Calculated properties

Formula, Space group, System, Method, Atomic volume [A^3/atom], expt.
Pd5Si6, "C2/c, monoclinic", at 6 GPa, MACE-MPA-0 (machine-learned potential), 14, -
ordered Ga0.5Al0.5N, "P3m1, trigonal", under uniaxial strain of +2% in the [11-20] direction, DFT (PBEsol), 11, -
Ag3Sb, "P-6m2, hexagonal", biaxially strained by +1% in the (0001) plane, DFT (PBEsol), 19, unstrained Ag3Sb (Pmm2): volume = 18.93 Å³/atom (diffraction)
NiAl, P213, -, DFT (PBE), 12, NiAl (Pm-3m): volume = 11.96 Å³/atom (diffraction)
Zn4CdAu2Co, "R-3m, rhombohedral", -, PET-OMat-S (machine-learned potential), 16, -
ordered Sn0.2Si0.3Ge0.5, "Imm2, orthorhombic", -, DFT (PBEsol), 24, -
Ru2Rh3Co3, P3m1, +1% biaxial strain in the (0001) plane, DFT (PBEsol), 13, -
calcite-type GaBO3, R-3c, -, DFT (PBE), 9, "volume = 8.53 Å³/atom (100 K, diffraction)"